Cs3K3As2 (R-3m)
functional: SCAN
remark: doubtful: it includes the strain energy of another functional's geometry
formation energy: -0.24 eV/atom

Ga2Al3SbP4 (Cm)
functional: DFT (PBEsol)
formation energy: -0.41 eV/atom

Rh2PdAl3 (P4/mmm)
functional: r2SCAN meta-GGA
formation energy: -1.07 eV/atom

Mg4LaIr2 (P42/mnm)
functional: r2SCAN+rVV10
remark: doubtful: it includes the strain energy of another functional's geometry
formation energy: -0.44 eV/atom

Sc6HfZr (Pmm2)
functional: HSE06 hybrid DFT
formation energy: 0.00 eV/atom

Sc8Te7Se5 (P1)
functional: MACE-MPA-0 (machine-learned potential)
formation energy: -1.44 eV/atom

In5Ga3Te2Se6 (Cm)
functional: PET-OMAD-S+D3(BJ) (machine-learned potential)
formation energy: -0.39 eV/atom

silicon sesquitelluride (Si2Te3) (P-31m)
functional: PET-OMat-S (machine-learned potential)
remark: doubtful: it includes the strain energy of another functional's geometry
formation energy: 0.01 eV/atom
experiment: Si2Te3 (P-31c): formation enthalpy -18.3 kcal/mol (mass spectrometry of vapour)

HfSn2SiO8 (Immm)
functional: rMS-RPBEl
remark: doubtful: it includes the strain energy of another functional's geometry
formation energy: -2.10 eV/atom

BaCuGa2 (Cmcm)
functional: MACE-MPA-0 (machine-learned potential)
formation energy: -0.35 eV/atom

RbCdIrCl6 (P312)
functional: MACE-MPA-0+D3(BJ) (machine-learned potential)
formation energy: -1.22 eV/atom

Sr2SeBr2 (R-3m), 2D sheet, 1 monolayer
functional: rVV10
formation energy: -2.23 eV/atom

MgCd2ZnTe3S (Cm)
functional: r2SCAN meta-GGA
formation energy: -0.74 eV/atom

Zr5C2N3 (I4/mmm)
functional: r2SCAN+rVV10
formation energy: -1.67 eV/atom

YZnRhGe2 (I-4m2)
functional: DFT (PBEsol)
formation energy: -0.70 eV/atom

Ba2Au2Sn (Immm)
functional: r2SCAN+SOC
remark: doubtful: it includes the strain energy of another functional's geometry
formation energy: -0.79 eV/atom

W2Mo3S2Se8 (Cm)
functional: optB88-vdW
remark: doubtful: it includes the strain energy of another functional's geometry
formation energy: -0.65 eV/atom

Ag3ZnIn8 (Pm-3m)
functional: r2SCAN+D4
formation energy: -0.04 eV/atom

NbWMo2C2 (P21)
functional: SevenNet-l3i5 (machine-learned potential)
formation energy: -0.25 eV/atom

Sb4TeSe3Br4 (P3m1)
functional: r2SCAN+D3(BJ)
formation energy: -0.53 eV/atom

Cd5ZnS4Se2 (Pmm2)
functional: DFT (PBEsol)
formation energy: -0.61 eV/atom

BaPdIn (C2/m)
functional: MS1
remark: doubtful: it includes the strain energy of another functional's geometry
formation energy: -0.65 eV/atom

TaTiRu6 (Pmm2)
functional: r2SCAN meta-GGA
formation energy: -0.19 eV/atom

MoCo3 (Pmmn)
functional: DFT (PBEsol)
formation energy: -0.08 eV/atom
experiment: MoCo3 (P63/mmc): formation enthalpy -21.2 kJ/mol (298 K, solid-electrolyte emf data)

Nb2Sn (I4/mmm)
functional: HSE06 hybrid DFT
remark: doubtful: it includes the strain energy of another functional's geometry
formation energy: -0.25 eV/atom

Hf2Pt2AlSb (I-42d)
functional: r2SCAN meta-GGA
formation energy: -1.14 eV/atom

V2PtSi2 (P4/mbm)
functional: vdW-DF3-opt2
formation energy: -0.51 eV/atom

AgAlSSe (Cc)
functional: PET-OMat-S (machine-learned potential)
formation energy: -0.69 eV/atom

Sr3Tl6As4P2 (P-1)
functional: r2SCAN meta-GGA
formation energy: -0.51 eV/atom

Sc2Co3Ge (P63/mmc)
functional: r2SCAN meta-GGA
formation energy: -0.41 eV/atom

SrCu2As2 (P4/nmm)
functional: DFT (PBEsol)
formation energy: -0.56 eV/atom

chalcopyrite AgAlS2 (I-42d)
functional: DFT (PBEsol)
formation energy: -0.76 eV/atom